First-principles data

1. CsTcF6 (R-3m), -3% biaxial strain in the (0001) plane: PBEsol cell volume per atom 17.5 A^3/atom
2. Ag1 Al3 Ba2 In4 (P-4m2, no. 115): HSEsol cell volume per atom 25.7 A^3/atom
3. Mo1 Ni1 Ru1 W1 (Pmm2, no. 25), [010] axis strained uniaxially by +1.6%: PBEsol cell volume per atom 13.8 A^3/atom
4. O1 V1 (R-3m, no. 166), initially C2/m: N12 cell volume per atom 8.5 A^3/atom [experiment: O1 V1 (Fm-3m): volume 8.57 Å³/atom (diffraction)]
5. Co1 Nb2 Ru3 (R-3m, no. 166): PBEsol cell volume per atom 14.5 A^3/atom
6. YAsTe (Pnma): LAK cell volume per atom 26.9 A^3/atom
7. Cs2PbSi (Cmcm): PBEsol cell volume per atom 41.3 A^3/atom
8. Mo1 Nb2 Ta1 (Fm-3m, no. 225): LDA cell volume per atom 16.5 A^3/atom
9. As2 Mg2 Zn1 (Ibam, no. 72), [001] axis strained uniaxially by -1.5%: r²SCAN cell volume per atom 19.6 A^3/atom
10. Ga1 Pb1 Si1 Y1 (P4/mmm, no. 123): SevenNet-l3i5 (machine-learned potential) cell volume per atom 23.2 A^3/atom
11. Ba2 F6 Mg1 (I4/mmm, no. 139): PET-MAD-S 1.6 (machine-learned potential) cell volume per atom 14.7 A^3/atom
12. Al1 La1 O3 (P3m1, no. 156): SevenNet-0 (machine-learned potential) cell volume per atom 14.1 A^3/atom [experiment: Al1 La1 O3 (Pm-3m): volume 11.08 Å³/atom (diffraction)]